## tetragonal Cs2H2S (I4/mmm)
r²SCAN results
volume: 27 Å³ per atom

## rhombohedral BaSrAsI (R3m), biaxial ε∥ = -0.8%, (11-20) plane
vdW-DF2 results
calculated smallest direct gap: 1.416 eV

## tetragonal LaEuPo2 (P4/mmm), shear strain of +2.25% between the [001] and [100] directions
r²SCAN results
density of states within about 0.2 eV of the Fermi level: 0.464 states/eV per atom
mean Fermi velocity: 5.924 10⁵ m/s
spin polarisation near the Fermi level: 8.91 %
largest spin moment on one atom: 6.967 μB
energy relative to the unstrained cell: 0.777 meV/atom
shear stress: 0.296 GPa

## rhombohedral Ba3Lu4O9 (R3), biaxial ε∥ = -2.4%, (10-10) plane
r²SCAN results
lattice constant c: 24.27 Å
density: 8.324 g/cm³
mean distance to the nearest neighbour: 2.243 Å
shortest distance from O to its first shell of neighbours: 2.131 Å
longest distance from O to its first shell of neighbours: 2.356 Å
strain normal to the (10-10) plane: 1.812 %
experimental value: unstrained Ba3Lu4O9 (R3): a = 6.03, c = 24.753 Å (diffraction)